First-principles data

We ran rVV10 on GeSbTe3 in #11 and found that its lowest optical phonon at the zone centre (negative if imaginary) is 33.09 cm⁻¹. When BiSeO in #139 is calculated with GGA-PBEsol (remark: without LO-TO splitting), the highest zone-center phonon is 389 cm⁻¹. When BaCu2Si in #59 (in the unit cell of BaNi2Si) is calculated with r²SCAN, the electron-phonon coupling constant λ is 0.350 and the electrons' mean free path at 300 K is 10.04 nm. When ZnTe in #62 is calculated with bond-order (force field), the volume is 32.6 Å³ per atom. Experimentally, ZnTe (F-43m) has a volume of 28.22 Å³/atom (diffraction). When HfTiSi in #139 is calculated with r²SCAN, the density is 8.252 g/cm³, the mean distance to the nearest neighbour is 2.689 Å, the lattice constant a is 3.746 Å, the lattice constant c is 14.60 Å and the shortest distance from Ti to another atom is 2.649 Å. We ran GGA-PBEsol on YNiP2 in I-4m2 and found that its volume is 16.1 Å³ per atom. We ran PET-OMAD-S (machine-learned potential) on VAu in #51 and found that its bulk modulus is 199 GPa. We ran PBEsol+SOC on YMo2B6 in #191 (in the unit cell of YNb2B6) and found that its density of states within about 0.2 eV of the Fermi level is 0.514 states/eV per atom. When Rb2CuF5 in #123 is calculated with GGA-PBEsol (remark: not the ground state; doubtful), the formation energy is -2.17 eV per atom. We ran AM05 on HfTa2Ge2Si4 in C222 and found that its density of states within about 0.2 eV of the Fermi level is 0.213 states/eV per atom. We ran HSE on HfPtNi2 in #123 and found that its elastic constant C13 is 156.3 GPa, its elastic constant C33 is 292.0 GPa, its elastic constant C44 is 126.5 GPa, its Poisson's ratio (Hill average) is 0.295, its longitudinal speed of sound in a polycrystal is 4.839 km/s and its transverse speed of sound in a polycrystal is 2.608 km/s. We ran GGA-PBEsol on Sn8PbGe in #83 (remark: doubtful) and found that its density of states within about 0.4 eV of the Fermi level is 0.445 states/eV per atom.